Q: What does LDA give for TlSbF6 in #166?
A: The mean atomic volume is 14.9 Å³/atom.

Task: estimate the r²SCAN result for rh-In2O3 (+1.5% isotropic strain within the (11-20) plane).
Answer: a-axis length 5.551 Å, lattice parameter c 14.78 Å, density ρ 7.118 g/cc, mean NN distance 2.132 Å, shortest center-to-vertex distance in the In coordination polyhedron 2.128 Å and maximum first-shell bond length around indium 2.286 Å
As measured, unstrained In2O3 (rhombohedral, R-3c) has a = 5.478, c = 14.51 Å. As measured, unstrained In2O3 (α, corundum, R-3c) has a density of 7.3115 g/cm³.

Q: What does MGGAC give for Sr2ZnO2Br2 in #12 ((100) plane strained biaxially by +1%, remaining dimensions unchanged)?
A: The theoretical lowest direct bandgap is 4.896 eV.

Q: What does r²SCAN give for damiaoite (PtIn2) (under uniaxial strain of +2.25% in the [110] direction)?
A: The mean atomic volume is 22.1 Å³/atom.
When unstrained PtIn2 (Fm-3m) is measured, the volume is 21.48 Å³/atom (diffraction).